Formula & Symmetry & System & Method & Remark & Calculated band gap [eV] & experiment \\
\hline
Ni3Au4 & #139 & spins alternating (110) planes & PBEsol & - & 0.00 & - \\
LiZn2AlSe4 & #82 & - & TASK & - & 3.65 & - \\
Rb2NaFeBr6 & #71 & spins parallel & B3LYP & - & 2.34 & - \\
C10H4Cl2N2S & #2 & at 3 GPa & GW (G0W0 from r2SCAN) & - & 2.88 & - \\
La3Pd2O7 & #139 & - & r2SCAN+rVV10 & - & 0.00 & - \\
A15 V3Sn & - & -0.5% biaxial strain in the (111) plane & r2SCAN & - & 0.00 & unstrained V3Sn (A15, Pm-3n): band gap = 0 eV (a metal, no gap) \\
HfNi6Ge6 & #191 & -0.75% biaxial strain in the (0001) plane & HSE12s+SOC & - & 0.00 & - \\
SrTeF6 & #12 & - & HSE12 & - & 6.06 & - \\
NaBiTi2O6 & #99 & - & HISS & - & 4.54 & Na0.5Bi0.5TiO3 (alloy, R3c): optical gap = 3.03 eV (ceramic, direct-gap Tauc plot, UV-visible Tauc plot) \\
H2Cd2O3 & #164 & - & DSH & - & 2.87 & - \\
CdHg2S2Se & #160 & -2.25% biaxial strain in the (0001) plane, other dimensions held & HSE12s & - & 0.79 & - \\
Ca3Cd2As4 & #12 & - & LDA & - & 0.00 & - \\
InScN2 & #26 & - & PBE0 & - & 3.43 & - \\
TiRh & P4/mmm & +1.5% uniaxial strain along [001] & HSE12s & - & 0.00 & unstrained TiRh (phase not stated): band gap = 0 eV (a metal, no gap) \\
YPt4Ag & F-43m & on the lattice of CaPt4Ag & HSE06 & - & 0.00 & - \\
CoPdSi4 & #166 & - & LDA & - & 0.00 & - \\
BaTeCl & #12 & - & M11-L & - & 1.94 & - \\
CsPbBr3 & P4/mbm & -3% uniaxial strain along [001] & optB86b-vdW & - & 1.86 & - \\
Ca3NbFe2S9 & #164 & on the lattice of Sr3NbFe2S9 & mBEEF & - & 0.00 & - \\
MoCo2Ti & #139 & at 10 GPa & PBEsol & - & 0.00 & - \\
Cu2HgSnSTe3 & Cm & +1% uniaxial strain along [010] & HSE06 & doubtful & 0.40 & - \\
Mg2ZrPbO6 & #146 & +3% biaxial strain in the (0001) plane & RS-DDH & - & 4.00 & - \\
MgCdZn2O4 & #6 & -1% biaxial strain in the (010) plane & HSE06@PBE & - & 2.46 & - \\
MnPd2Al4 & #166 & no spin & HSE06 & - & 0.00 & - \\
Ga2Te5 & #36 & - & HSE06+D3 & - & 1.30 & Ga2Te5 (I4/m): smallest direct gap = 1.36 eV (film, optical absorption corrected for scattering) \\
CsCl-type PbSe & - & at 4 GPa & SCAN & - & 0.00 & PbSe (Fm-3m) at ambient pressure: band gap = 0.28 eV (direct) \\
Sb2Se2Te & #166 & - & HSE06+D3 & - & 0.82 & - \\
MoRh8 & I4/mmm & -3% biaxial strain in the (001) plane & r2SCAN & - & 0.00 & - \\
NbS & #187 & - & HISS & - & 0.00 & - \\
TiSn2Pt2Se10 & #156 & +2.4% uniaxial strain along [1-100] & HSE06 & - & 0.00 & - \\
KTaO3 & Cmmm & - & HSE06 & - & 3.66 & KTaO3 (cubic perovskite, Pm-3m): band gap = 3.65 eV (77 K, second of two analyses of same data, Faraday effect) \\
MnVSe3 & #11 & - & HSE06 & - & 0.00 & - \\